Simulation summary

crystal; space group; case; functional; remark; result; observed
Li2SbAsO6; R3, No. 146; -; optB88-vdW; -; calculated bandgap 3.38 eV; -
PdVGeSi; Pm; on the lattice of PdNiGeSi; GGA-PBEsol; -; DOS near E_F (about ±0.2 eV) 0.602 states/eV per atom; -
NbTiZrN3; Imm2, No. 44; uniaxial [100] strain of -1.5%; GGA-PBE; -; "distance from titanium to the furthest atom in its first coordination sphere 2.220 Å; average transverse strain 0.391 %"; -
GaIn2LuO6; R3, No. 146; -; GGA-PBE; doubtful; hole conductivity effective mass (directional harmonic mean) 1.929 mₑ; -
AgAu3O2; R-3m; -0.75% biaxial strain in the (0001) plane; TPSS; -; cell volume per atom 17.8 Å^3/atom; -
Nb2TaK3O9; P4mm, No. 99; -; GGA-PBE; -; cell volume per atom 13.3 Å^3/atom; -
Fe5Si3; P63/mcm; -; PW91; -; "DOS near E_F (about ±0.4 eV) 0.916 states/eV per atom; spin polarisation near the Fermi level -37.23 %; largest atomic spin magnetic moment 1.715 μ_B"; ordered moment 1.55 μB (Mn5Si3 type, for Fe, other of two inequivalent Fe sites)
ZnCuO2; P3m1, No. 156; -; GGA-PBEsol; -; net spin moment 0.04 μB per atom; -
Ni3GeSi2; Pm, No. 6; uniaxial [001] strain of -2%; DFT-LDA; -; DOS near E_F (about ±0.4 eV) 0.299 states/eV per atom; -
SnInLa4Si4; P4/m, No. 83; under an applied pressure of 6 GPa; GGA-PBE; -; DOS near E_F (about ±0.2 eV) 0.447 states/eV per atom; -
Au2BrF; I4_1md, No. 109; -; PBE+D3(BJ); -; "hole conductivity effective mass (directional harmonic mean) 0.509 mₑ; Hill shear modulus 5.35 GPa; VRH Young's modulus 14.95 GPa; elastic stiffness constant C11 30.34 GPa; elastic stiffness constant C12 12.74 GPa"; -
MoWS4; -; sheet, in-plane strain: +1.5%, biaxial; PET-OMat-S (machine-learned potential); -; lowest zone-center optical phonon frequency (negative if imaginary) 139.4 cm^-1; -
wurtzite gallium phosphide; -; -; GGA-PBE; -; cell volume per atom 20.9 Å^3/atom; GaP (F-43m): volume 20.24 Å³/atom (diffraction)
Cd2STe; P3m1, No. 156; biaxial ε_∥ = +3%, (0001) plane; r²SCAN; -; cell volume per atom 31.1 Å^3/atom; -
Al2Ti; Cmmm, No. 65; biaxial ε_∥ = -2.4%, (001) plane; GGA-PBE; without LO-TO splitting; highest-frequency Γ mode without LO–TO splitting 366 cm^-1; -
Ru2CoNi2Si10; R3m; at 8 GPa; r²SCAN; -; "a-axis length 3.763 Å; c 47.87 Å; density ρ 5.595 g/cc; average distance from each atom to its closest neighbor 2.292 Å; shortest bond length from Co to its first coordination sphere 2.228 Å; distance from cobalt to the furthest atom in its first coordination sphere 2.311 Å"; -
WO3; Pm-3m; -; PBE0@PBE; -; calculated minimum direct energy gap 3.791 eV; WO3 (P21/c): smallest direct gap 3.5 eV (direct optical gap, photoelectrochemical)
Pb6SeTe5; P-3m1, No. 164; uniaxial [11-20] strain of -2%; r²SCAN; -; average transverse strain 0.626 %; -
Ga4InAlAs6; Cm, No. 8; biaxial ε_∥ = +1.2%, (001) plane; PBE0@PBE; -; calculated bandgap 1.70 eV; -
KCa4AsO3; P-6m2; -2% biaxial strain in the (10-10) plane; GGA-PBEsol; -; calculated bandgap 1.31 eV; -
Ta5CN4; R-3m; at 3 GPa; GGA-PBE; -; DOS near E_F (about ±0.2 eV) 0.372 states/eV per atom; -
TaLi3Te4; Pm-3m, No. 221; -; PET-OMat-S (machine-learned potential); -; "elastic stiffness constant C11 106.9 GPa; elastic stiffness constant C12 6.81 GPa; elastic stiffness constant C44 -8.44 GPa"; -
Co3Ir; P-6m2, No. 187; -; DFT-LDA; -; net spin moment 1.13 μB per atom; -
stannite copper manganese tin sulfide; -; ε_biax = +1.5% in the (100) plane, all other strains zero; GGA-PBE; -; "largest atomic spin magnetic moment 4.155 μ_B; E_strained − E_unstrained 3.509 meV per atom; mean in-plane stress (negative in compression) 1.947 GPa"; unstrained Cu2MnSnS4 (I-42m): ordered moment 4.28 μB (single crystal, for Mn, 2 K, single-crystal neutron diffraction)
wurtzite cadmium telluride; -; -; MACE-MPA-0 (machine-learned potential); -; cell volume per atom 36.9 Å^3/atom; CdTe (F-43m): volume 34.01 Å³/atom (diffraction)
AlGaInP3; Imm2, No. 44; -; GGA-PBE; -; average electron effective mass 0.13 mₑ; -
MgZnO2; P3m1; P3m1 order with 50% unlike pairs; r²SCAN; -; energy relative to the P3m1 ordering with 17% unlike pairs -3.770 meV per atom; -
Pb5S2Se2Te; I-4m2; -; WC; doubtful: it includes the strain energy of another functional's geometry; enthalpy of formation -0.26 eV atom⁻¹; -
CuMg4S5; I4/mmm, No. 139; -; SevenNet-0 (machine-learned potential); -; bulk modulus K 69 GPa; -
RbCsBr2; P4/mmm, No. 123; -; HSE; -; calculated minimum direct energy gap 5.487 eV; -
CaFCl; P4/nmm; -1.5% biaxial strain in the (001) plane; DFT-LDA; -; average electron effective mass 0.59 mₑ; -
aluminum niobate; Pnc2, No. 30; biaxial ε_∥ = -2.25%, (100) plane; GGA-PBEsol; -; "E_strained − E_unstrained 13.53 meV per atom; mean in-plane stress (negative in compression) -9.724 GPa"; -